{"formula": "Na2AuSb", "sg": "Cmcm, No. 63", "xc": "r2SCANh", "atomic volume [Å³ per atom]": 25.7, "measured": "volume 25.62 Å³/atom (diffraction)"}
{"formula": "PbGe3Se4", "sg": "Pm, No. 6", "xc": "DFT-r2SCAN", "atomic volume [Å³ per atom]": 25.8}
{"formula": "Ag3InGa2Te6", "sg": "I-4", "xc": "HSE06+D3", "atomic volume [Å³ per atom]": 30.2}
{"formula": "Cd5TeSe4", "sg": "I-4", "xc": "r2SCAN+rVV10", "atomic volume [Å³ per atom]": 29.5}
{"formula": "CaAs2P", "sg": "P-1, No. 2", "xc": "r2SCAN+rVV10", "atomic volume [Å³ per atom]": 22.0}
{"formula": "Sr3Sb2O8", "sg": "R-3m, No. 166", "xc": "DFT-r2SCAN", "atomic volume [Å³ per atom]": 15.8}
{"formula": "Ge7WF32", "sg": "R3m, No. 160", "xc": "optB86b-vdW", "atomic volume [Å³ per atom]": 15.9}
{"formula": "HfTeSe", "sg": "P21/m", "xc": "r2SCAN+D4", "atomic volume [Å³ per atom]": 29.2}
{"formula": "LiSn2Se3", "sg": "Immm, No. 71", "xc": "r2SCAN+rVV10", "atomic volume [Å³ per atom]": 23.7}
{"formula": "LaYSc2Te6", "sg": "P21/m, No. 11", "xc": "r2SCAN+rVV10", "atomic volume [Å³ per atom]": 30.9}
{"formula": "GeSiTe3", "sg": "P-1, No. 2", "xc": "r2SCAN+rVV10", "atomic volume [Å³ per atom]": 34.5}
{"formula": "RbMnGaF6", "sg": "P312", "xc": "DFT-r2SCAN", "atomic volume [Å³ per atom]": 16.9}
{"formula": "U2NiSb4", "sg": "P-4m2, No. 115", "xc": "r2SCAN+rVV10", "atomic volume [Å³ per atom]": 24.6}
{"formula": "DyPd2Si2", "sg": "I4/mmm, No. 139", "xc": "DFT-r2SCAN", "atomic volume [Å³ per atom]": 16.9}
{"formula": "YAuO2", "sg": "P63/mmc, No. 194", "xc": "DFT-HSE06", "atomic volume [Å³ per atom]": 16.5}
{"formula": "monoclinic Nb6C5", "xc": "r2SCAN+rVV10", "atomic volume [Å³ per atom]": 12.2, "measured": "volume 12.00 Å³/atom (diffraction)"}
{"formula": "HfWO4", "sg": "Cmmm", "xc": "r2SCAN+rVV10", "atomic volume [Å³ per atom]": 12.0}
{"formula": "Co3Ir", "sg": "Pm-3m, No. 221", "xc": "DFT-r2SCAN", "atomic volume [Å³ per atom]": 12.1}
{"formula": "tin monoxide (SnO)", "sg": "Fm-3m, No. 225", "case": "spin polarisation off", "xc": "DFT-r2SCAN", "atomic volume [Å³ per atom]": 16.4, "measured": "SnO (P4/nmm): volume 17.48 Å³/atom (diffraction)"}
{"formula": "KCu2NbSe4", "sg": "Ama2, No. 40", "xc": "DFT-r2SCAN", "atomic volume [Å³ per atom]": 26.1, "measured": "volume 25.42 Å³/atom (diffraction)"}
{"formula": "CdBeSe2", "sg": "I-42d, No. 122", "xc": "r2SCAN+rVV10", "atomic volume [Å³ per atom]": 21.9}
{"formula": "CsAgSn3", "sg": "I4mm, No. 107", "xc": "r2SCAN+rVV10", "atomic volume [Å³ per atom]": 30.0}
{"formula": "Ti2GaC MAX phase", "xc": "DFT-r2SCAN", "atomic volume [Å³ per atom]": 13.6}
{"formula": "lithium aluminum telluride (LiAlTe2)", "sg": "I-42d, No. 122", "xc": "r2SCAN+rVV10", "atomic volume [Å³ per atom]": 29.7}
{"formula": "Li4Cu3Mn3Sb2O16", "sg": "Cm, No. 8", "xc": "DFT-r2SCAN", "atomic volume [Å³ per atom]": 10.1}
{"formula": "Hf5ZrN4", "sg": "C2/m, No. 12", "xc": "r2SCAN+rVV10", "atomic volume [Å³ per atom]": 13.9}
{"formula": "FeCo4Ga", "sg": "P3m1, No. 156", "xc": "DFT-r2SCAN", "atomic volume [Å³ per atom]": 11.4}
{"formula": "BaMn2O3", "sg": "Immm", "xc": "DFT-HSE06", "atomic volume [Å³ per atom]": 14.1, "measured": "volume 14.23 Å³/atom (diffraction)"}
{"formula": "BaBiAs2", "sg": "C2/m, No. 12", "xc": "r2SCAN+rVV10", "atomic volume [Å³ per atom]": 30.5}
{"formula": "wurtzite magnesium sulfide", "sg": "P63mc, No. 186", "xc": "r2SCAN+rVV10", "atomic volume [Å³ per atom]": 22.5, "measured": "MgS (Fm-3m): volume 17.61 Å³/atom (diffraction)"}
{"formula": "Ca11Bi10", "sg": "I4/mmm", "xc": "r2SCAN+rVV10", "atomic volume [Å³ per atom]": 31.4}
{"formula": "Y2BC2", "sg": "I4/mmm", "xc": "r2SCAN+rVV10", "atomic volume [Å³ per atom]": 14.3}